First-principles data

[PBEsol] Al1 La2 O6 Sc1 (#123), pressure: 10 GPa: lattice constant a = 5.397 Å, lattice constant c = 3.878 Å, density = 6.553 g/cm³, mean distance to the nearest neighbour = 2.032 Å, shortest distance from Al to its first shell of neighbours = 1.822 Å, longest distance from Al to its first shell of neighbours = 1.939 Å
[rVV10] Cu1 In1 S1 (#28): lattice constant a = 7.068 Å, lattice constant b = 4.178 Å, lattice constant c = 9.928 Å, density = 4.768 g/cm³, mean distance to the nearest neighbour = 2.338 Å
[r2SCAN] Ge2 N8 Si3 Sn1 (#5), -0.8% (001) biaxial strain: lattice constant a = 9.403 Å, lattice constant b = 6.734 Å, lattice constant c = 6.628 Å, density = 5.026 g/cm³, mean distance to the nearest neighbour = 1.762 Å, shortest distance from Sn to its first shell of neighbours = 1.972 Å
[PBE+D3(BJ)] Al1 B3 P4 (#25), pressure: 1.5 GPa: lattice constant a = 3.334 Å, lattice constant b = 6.516 Å, lattice constant c = 5.966 Å, density = 2.349 g/cm³, mean distance to the nearest neighbour = 1.908 Å, mean distance from the P site to its first shell of neighbours = 1.909 Å
[PBEsol] Nb1 Ta1 W2 (#10), uniaxial strain ∥ [100]: -3%: lattice constant a = 2.696 Å, lattice constant b = 4.581 Å, lattice constant c = 5.357 Å, density = 16.33 g/cm³, mean distance to the nearest neighbour = 2.696 Å, shortest distance from Ta to its first shell of neighbours = 2.696 Å
[PBE] Cu1 Ga1 S2 (#31): lattice constant a = 3.827 Å, lattice constant b = 7.578 Å, lattice constant c = 5.361 Å, density = 4.217 g/cm³, mean distance to the nearest neighbour = 2.275 Å; vs lab value: Cu1 Ga1 S2 (chalcopyrite, I-42d): density 4.35 g/cm³
[r2SCAN] Nb2 O8 Ti1 W1 (#8), uniaxial strain ∥ [001]: -1.5%: lattice constant a = 12.51 Å, lattice constant b = 3.994 Å, lattice constant c = 6.279 Å, density = 6.011 g/cm³, mean distance to the nearest neighbour = 1.913 Å, shortest distance from Ti to its first shell of neighbours = 1.818 Å
[LDA] MgTe (P63/mmc), at 8 GPa: lattice constant a = 4.608 Å, lattice constant c = 5.748 Å, density = 4.774 g/cm³, mean distance to the nearest neighbour = 2.660 Å, shortest distance from Mg to its first shell of neighbours = 2.660 Å, longest distance from Mg to its first shell of neighbours = 2.874 Å; vs lab value: MgTe (wurtzite, P63mc) at ambient pressure: density 3.85 g/cm³
[PBEsol] Hf5CN4 (R-3m), -3.6% biaxial strain in the (0001) plane: lattice constant a = 3.086 Å, lattice constant c = 40.28 Å, density = 14.41 g/cm³, mean distance to the nearest neighbour = 2.221 Å, shortest distance from C to its first shell of neighbours = 2.223 Å, longest distance from C to its first shell of neighbours = 2.223 Å
[PBE] Fe9 Mn14 Y6 (#225): lattice constant a = 11.91 Å
[r2SCAN] Nb1 O4 Ta1 (#65): lattice constant a = 6.990 Å, lattice constant b = 6.999 Å, lattice constant c = 2.892 Å, density = 7.929 g/cm³, mean distance to the nearest neighbour = 2.012 Å
[PBE] RuNbO4 (Cmmm), +1.6% uniaxial strain along [100]: lattice constant a = 6.805 Å, lattice constant b = 6.750 Å, lattice constant c = 3.021 Å, density = 6.173 g/cm³, mean distance to the nearest neighbour = 2.023 Å, shortest distance from O to its first shell of neighbours = 2.014 Å
[PBEsol] Bi2 Li1 P1 Zn4 (#123), pressure: 3 GPa: lattice constant a = 4.141 Å, lattice constant c = 11.42 Å, density = 6.083 g/cm³, mean distance to the nearest neighbour = 2.535 Å, shortest distance from Zn to its first shell of neighbours = 2.499 Å, longest distance from Zn to its first shell of neighbours = 2.928 Å
[PBE+D3(BJ)] La1 Nb1 S4 (#8), pressure: 0.5 GPa: lattice constant a = 11.40 Å, lattice constant b = 3.592 Å, lattice constant c = 6.702 Å, density = 4.490 g/cm³, mean distance to the nearest neighbour = 2.497 Å, shortest distance from Nb to its first shell of neighbours = 2.391 Å
[PBEsol] Ge1 Mg1 O4 Zn1 (#74), uniaxial strain ∥ [100]: -1%: lattice constant a = 5.815 Å, lattice constant b = 5.891 Å, lattice constant c = 8.615 Å, density = 5.094 g/cm³, mean distance to the nearest neighbour = 1.935 Å, shortest distance from O to its first shell of neighbours = 1.875 Å
[PBE] Fe4 O9 Ta2 (#165), -0.75% (0001) biaxial strain: lattice constant a = 5.172 Å, lattice constant c = 14.46 Å, density = 7.231 g/cm³, mean distance to the nearest neighbour = 1.991 Å, shortest distance from Ta to its first shell of neighbours = 1.921 Å, longest distance from Ta to its first shell of neighbours = 2.139 Å; vs lab value: unstrained Fe4 O9 Ta2 (trigonal corundum-derived, P-3c1): a = 5.232, c = 14.238 Å (296 K, powder XRD)
[PBE+D3(BJ)] Al2 S1 Se1 (#187), +0.8% (0001) biaxial strain: lattice constant a = 3.668 Å, lattice constant c = 15.90 Å, density = 2.958 g/cm³, mean distance to the nearest neighbour = 2.392 Å, shortest distance from Al to its first shell of neighbours = 2.348 Å, longest distance from Al to its first shell of neighbours = 2.569 Å
[r2SCAN] In1 N8 Sc5 Y2 (#21): lattice constant a = 6.569 Å, lattice constant b = 9.240 Å, lattice constant c = 6.572 Å, density = 5.241 g/cm³, mean distance to the nearest neighbour = 2.264 Å
[PBE] MgSnN2 (P3m1), -1.6% biaxial strain in the (11-20) plane: lattice constant a = 3.422 Å, lattice constant c = 5.506 Å, density = 5.015 g/cm³, mean distance to the nearest neighbour = 2.052 Å, shortest distance from N to its first shell of neighbours = 2.005 Å, longest distance from N to its first shell of neighbours = 2.151 Å
[PBEsol] Cd2 Mg1 S3 (#156), +2.4% (0001) biaxial strain: lattice constant a = 4.185 Å, lattice constant c = 9.765 Å, density = 3.872 g/cm³, mean distance to the nearest neighbour = 2.501 Å, shortest distance from Cd to its first shell of neighbours = 2.534 Å, longest distance from Cd to its first shell of neighbours = 2.544 Å
[PBE+U] SrYFe2O5 (I4/mmm): lattice constant a = 5.531 Å, lattice constant c = 15.38 Å
[PBE+U] KBiVO4 (R-3): lattice constant a = 5.403 Å, lattice constant c = 31.24 Å
[r2SCAN] N3 Nb2 Ta1 (#8): lattice constant a = 7.700 Å, lattice constant b = 2.948 Å, lattice constant c = 5.864 Å, density = 10.43 g/cm³, mean distance to the nearest neighbour = 2.223 Å, β of the conventional cell = 102.1 °
[PBE] Ag1 Br2 In1 (#164), +1.5% (0001) biaxial strain: lattice constant a = 4.386 Å, lattice constant c = 7.375 Å, density = 5.168 g/cm³, mean distance to the nearest neighbour = 3.049 Å, shortest distance from Br to its first shell of neighbours = 2.955 Å, longest distance from Br to its first shell of neighbours = 2.955 Å